First-principles data

| compound | symmetry | case | experiment | method | remark | result |
|---|---|---|---|---|---|---|
| BaMgAs | I4/mmm | - | - | GGA-PBE | doubtful | a 5.065 angstrom |
| TaHfSi | No. 38 | - | - | GGA-PBE | - | a 4.470 angstrom; cell length b 3.525 angstrom; cell parameter along the c axis 13.38 angstrom; calculated density 12.21 g/cm^3; mean nearest-neighbour distance 2.773 angstrom; shortest Ta nearest-neighbour distance 2.693 angstrom |
| AlGa<sub>5</sub>InSb<sub>7</sub> | No. 160 | - | - | GGA-PBE | - | a 4.439 angstrom; cell parameter along the c axis 76.15 angstrom; calculated density 5.147 g/cm^3; mean nearest-neighbour distance 2.701 angstrom; shortest In nearest-neighbour distance 2.792 angstrom; longest In bond length in the first coordination shell 2.855 angstrom |
| VMgLiO<sub>4</sub> | No. 63 | - | a = 5.628, b = 8.612, c = 6.238 Å (293 K, diffraction, on the paper's own axes) | PBE+U | - | a 5.707 angstrom; cell length b 8.696 angstrom; cell parameter along the c axis 6.292 angstrom |
| GaScO<sub>3</sub> | No. 155 | -1.2% biaxial strain parallel to (0001) | - | GGA-PBE | - | a 5.138 angstrom; cell parameter along the c axis 14.24 angstrom; calculated density 4.980 g/cm^3; mean nearest-neighbour distance 1.999 angstrom; shortest O nearest-neighbour distance 1.971 angstrom; longest O bond length in the first coordination shell 2.207 angstrom |
| Al<sub>2</sub>Ru | No. 70 | uniaxial strain ∥ [100]: -1% | Al2Ru (Fddd): a = 4.715 Å (on the paper's own axes); unstrained Al2Ru (Fddd): density 6.206 g/cm³ (X-ray) | r²SCAN | - | a 4.657 angstrom; cell length b 7.991 angstrom; cell parameter along the c axis 8.802 angstrom; calculated density 6.287 g/cm^3; mean nearest-neighbour distance 2.570 angstrom; shortest Ru nearest-neighbour distance 2.570 angstrom |
| pyrochlore Zr<sub>2</sub>Gd<sub>2</sub>O<sub>7</sub> | - | - | a = 10.525 Å (cubic pyrochlore, ceramic, X-ray diffraction) | PBE+U | - | a 10.64 angstrom |
| AlY<sub>2</sub>InN<sub>4</sub> | No. 156 | +0.5% biaxial strain parallel to (0001) | - | GGA-PBEsol | - | a 3.615 angstrom; cell parameter along the c axis 10.90 angstrom; calculated density 5.055 g/cm^3; mean nearest-neighbour distance 2.087 angstrom; shortest In nearest-neighbour distance 2.170 angstrom; longest In bond length in the first coordination shell 2.179 angstrom |